MACE-MPA-0 (machine-learned potential) run on FeNiAl2 (P4/mmm, #123) finished: E_f = -0.52 eV per atom [expt.: AlFe0.5Ni0.5 (alloy, Pm-3m): formation enthalpy = -89 kJ/mol, or -0.4612 eV/atom (high-temperature direct synthesis calorimetry)]
optPBE-vdW run on RePd5 (Cmmm, #65), +2.4% biaxial strain in the (001) plane finished: electronic DOS in a window of about ±0.2 eV centered on the Fermi energy = 1.003 states/eV per atom, strain energy per atom = 12.54 meV per atom, average in-plane normal stress (+ tensile, − compressive) = 5.132 GPa
r2SCAN-L run on HfVAg (P4/nmm, #129) (remark: doubtful: it includes the strain energy of another functional's geometry) finished: E_f = 0.02 eV per atom
r2SCAN+D3(BJ) run on CuAgN2C2O2 (P-1), P-1 order with 0% unlike pairs finished: crystallographic density D_x = 4.504 g/cm³, mean nearest-neighbour distance = 1.459 Å, cell parameter a = 5.371 Å, b-axis length = 6.430 Å, lattice parameter c = 6.624 Å
GGA-PBEsol run on InAl5P2As4 (P3m1, #156), -1% biaxial strain in the (0001) plane finished: theoretical bandgap = 0.49 eV
HSE run on full-Heusler MnCo2Ge, -0.8% biaxial strain in the (001) plane finished: theoretical bandgap = 0.00 eV [expt.: unstrained MnCo2Ge (L21 Heusler, Fm-3m): band gap = 0 eV (metallic, no gap)]
DSH run on Sr4SeTe3 (Cmmm, #65), +1.2% uniaxial strain along [100] finished: theoretical E_g (direct) = 2.911 eV
r²SCAN run on CrAu5 (C2/m, #12), +2% uniaxial strain along [001], other dimensions held finished: theoretical bandgap = 0.00 eV
r²SCAN run on Ir3B2 (Imma, #74) finished: average volume per atom = 11.8 Å³ per atom
r²SCAN run on W2MoSi2 (P4/mbm, #127) (remark: doubtful) finished: electronic DOS in a window of about ±0.2 eV centered on the Fermi energy = 0.464 states/eV per atom
rVV10 run on TaIr2 (P6422) (remark: doubtful: it includes the strain energy of another functional's geometry) finished: E_f = -0.38 eV per atom
PBEsol+DMFT run on Zr2VS4Te2 (Cm, #8), +1.5% shear strain between [010] and [001] finished: largest lasting magnetic moment of any d shell in the paramagnetic regime = 1.400 μB, max. instantaneous d moment = 2.136 μB, quasiparticle mass enhancement 1/Z = 2.159
rMS-RPBEl run on Li2SrSnSe4 (I-42m, #121) finished: average volume per atom = 26.8 Å³ per atom
N12-SX run on Hf2TiS5Se (P3m1, #156), on the lattice of Hf2SnS5Se finished: theoretical bandgap = 0.90 eV
AM05 run on Ni3Fe (Pmmn, #59) finished: total magnetic moment per atom = 1.12 Bohr magnetons per atom [expt.: Ni3Fe (Cu3Au type, Pm-3m): saturation moment per atom = 1.2 μB (0 K, ordered state)]
rev-vdW-DF2 run on Ga7AlTe3Se5 (P3m1, #156), +1.5% biaxial strain in the (0001) plane, other dimensions held (remark: doubtful: the gap is so narrow that the bands may be crossed or inverted) finished: theoretical bandgap = 0.12 eV
vdW-DF-cx run on brannerite-type ZnV2O6, +2% uniaxial strain along [001] finished: orientationally averaged effective hole mass (harmonic average) = 1.312 m_0
PET-OMAD-S (machine-learned potential) run on BeZnSeTe (I-4m2, #119) finished: E_f = -0.50 eV per atom
r²SCAN run on SrY2S3 (P-3m1, #164), P-3m1 order with 33% unlike pairs finished: electronic DOS in a window of about ±0.4 eV centered on the Fermi energy = 0.323 states/eV per atom
HISS run on C7H4Br2O (P21, #4) finished: theoretical E_g (direct) = 4.072 eV
PBEsol+SOC run on UCu2P2O10 (C2/m, #12) finished: maximum local spin moment = 0.600 μB, maximum on-site orbital magnetic moment (absolute value) = 0.050 μB
GGA-PBEsol run on Mg6TiO8 (Fm-3m, #225), +1% uniaxial strain along [001] finished: lowest zone-center optical phonon frequency (negative if imaginary) = 184.5 cm^-1
PBEsol+DMFT run on AgNi2IO6 (R3, #146), +2% biaxial strain in the (0001) plane, other dimensions held (remark: not the ground state) finished: largest lasting magnetic moment of any d shell in the paramagnetic regime = 1.914 μB, max. instantaneous d moment = 1.940 μB
HSE run on BC8 Si, +3.6% uniaxial strain along [001] finished: average volume per atom = 18.5 Å³ per atom [expt.: unstrained Si (Ia-3): volume = 18.26 Å³/atom (diffraction)]